Sr$_3$Sc$_2$O$_6$ [#139] by r2SCAN+rVV10 -> computed band-gap energy 2.97 eV
Na2BaGeO4 [I-42m], (100) surface by DFT-r2SCAN -> surface energy 0.80 J m⁻²
ScTi$_2$N$_3$ [#71], single lanthanum impurity atom by DFT-r2SCAN -> dilute heat of solution of La 1.28 eV, La dissolution enthalpy under solute-saturated conditions 3.32 eV, V(cell with one La solute) − V(pristine cell) 17.5 Å^3
Ti$_3$TaN$_4$ [#221] by DFT-r2SCAN -> elongation of the Wulff shape 1, Wulff shape flatness 1, largest {hkl} Wulff area fraction 100 %, mean surface energy of the equilibrium morphology 1.524 J m⁻², formation energy of a 5-nanometer particle -1.593 eV atom⁻¹
GdV$_2$O$_4$ [#70], (22-1)-oriented surface by r2SCAN+U+rVV10 (remark: may be polar) -> surface energy 1.89 J m⁻²
MgZn$_2$As$_2$ [#164] by r2SCAN+rVV10, without spin-orbit coupling, averaged at 300 K, over all directions -> average hole effective mass 0.76 m_e
Li2MgSi [P-43m] by DFT-r2SCAN -> bulk modulus B$_0$ 47 GPa
Al$_{24}$VB$_7$N$_{32}$ [#1] by DFT-r2SCAN -> computed band-gap energy 1.43 eV
YPdCu [Pmma], (110) surface by DFT-r2SCAN -> surface energy 1.17 J m⁻²
beta-GaAlO$_3$ by DFT-r2SCAN -> density ρ 4.89 g/cc, energy relative to competing phases 2 meV atom⁻¹, cohesive energy of the solid 5.69 eV atom⁻¹
Mg$_2$GaSbN$_4$ [#31] by a calculation of effective masses (r2SCAN on HSE06's structure, without spin-orbit coupling) -> absolute VBM offset between spin channels 0.00 eV
zinc-blende ZnSe [F-43m], face: (2 1 0) by r2SCAN+rVV10 -> area fraction of {210} facets in the Wulff shape 0.0 %
MgHg$_2$Se$_2$S [#36] by r2SCAN+rVV10 -> density ρ 6.38 g/cc, energy relative to competing phases 85 meV atom⁻¹, cohesive energy of the solid 2.61 eV atom⁻¹
MnFe3Al4 [P4/mmm], (104) surface by RPBE -> E$_{ad}$ of H using RPBE -0.50 eV, E$_{ad}$ of S using RPBE -1.77 eV, ΔE_H* − ΔE_S* (RPBE) 1.27 eV
Zr$_3$AlC [#63], single cobalt impurity atom by DFT-r2SCAN -> dilute heat of solution of Co 0.19 eV, Co dissolution enthalpy under solute-saturated conditions 0.80 eV, V(cell with one Co solute) − V(pristine cell) -6.1 Å^3
TbCuO$_2$ [#166] by DFT-r2SCAN -> V/N 15.6 Å³ per atom
FeCo$_2$ [#164], (11-20)-oriented surface by DFT-r2SCAN -> E$_{vac}$ − E$_F$ 4.88 eV
TlLa(CO$_3$)$_2$ [#15], (11-1)-oriented surface by r2SCAN+rVV10 (remark: perhaps lowered by a distortion) -> surface energy 0.45 J m⁻²
lithium beryllium silicate (Li$_2$BeSiO$_4$) [#7] by DFT-r2SCAN -> self-trapped hole (STH) level above E$_v$ 2.38 eV, self-trapping energy of the hole polaron 0.83 eV
α-tristrontium phosphate [#166] by DFT-HSE06 -> computed smallest direct gap 7.71 eV
schafarzikite-type MnSb$_2$O$_4$ by DFT-r2SCAN -> V/N 16.3 Å³ per atom
Pd$_2$S$_3$ [#59] by DFT-r2SCAN -> density ρ 4.59 g/cc, energy relative to competing phases 62 meV atom⁻¹, cohesive energy of the solid 3.74 eV atom⁻¹
LiYI$_4$ [#10], (001)-oriented surface by r2SCAN+D4 -> ionisation energy 6.66 eV
Na$_2$SrMnV$_2$O$_8$ [#14], (20-1)-oriented surface by r2SCAN+U -> surface energy 0.73 J m⁻²
Hf$_5$N$_2$ [#15] by RPBE -> E$_{ad}$ of H using RPBE -1.111 eV
Ni7Si3 [C2/m], (11-2) surface, no spin by DFT-r2SCAN -> E$_{vac}$ − E$_F$ 4.98 eV
Ho$_2$NiSb$_4$ [#115] by r2SCAN+rVV10 -> elongation of the Wulff shape 1, Wulff shape flatness 1.083, largest {hkl} Wulff area fraction 30 %, mean surface energy of the equilibrium morphology 1.09 J m⁻², formation energy of a 5-nanometer particle -0.643 eV atom⁻¹, degree of sphericity of the equilibrium crystal habit 0.97
fluorite-type nickel disilicide, compare: elements by DFT-PBEsol -> PBEsol equilibrium volume 13.04 Å³ per atom, energy of formation ΔE$_f$ (GGA-PBEsol) -0.452 eV atom⁻¹; vs experiment: volume = 13.17 Å³/atom (diffraction), formation enthalpy = -94.2 kJ/mol (298 K)
Lu$_3$SnC [#221] by r2SCAN+rVV10 -> V/N 20.9 Å³ per atom
L11 NiCu [#166], neutral vacant Ni site (Va$_\text{Ni}$), Ni-rich by DFT-r2SCAN -> formation enthalpy 1.49 eV
V$_5$Ga$_2$C$_3$ [#166], neutral vacant Ga site (Va$_\text{Ga}$), Ga-rich by DFT-PBEsol -> formation enthalpy 2.43 eV
Ca$_{12}$Ag$_5$In [#71] by DFT-r2SCAN -> V/N 31.3 Å³ per atom